Computed values

HSE06@PBE run on Ba2LaNbO6 (space group #225) finished: calculated bandgap = 4.94 eV
DFT (PBE) run on PdNi7 (space group #47), biaxially strained by -0.75% in the (001) plane finished: calculated bandgap = 0.00 eV
PBE+SOC run on Ru5Pt (space group #187), biaxially strained by +1.5% in the (0001) plane finished: calculated bandgap = 0.00 eV
PBE+D4 run on In3GaP4 (space group #215), uniaxially strained by -1% along [111] finished: calculated bandgap = 0.80 eV [experiment: In0.75Ga0.25P (P63mc): band gap = 1.6 eV (nanostructure, 10 K, photoluminescence assigned to band-to-band emission)]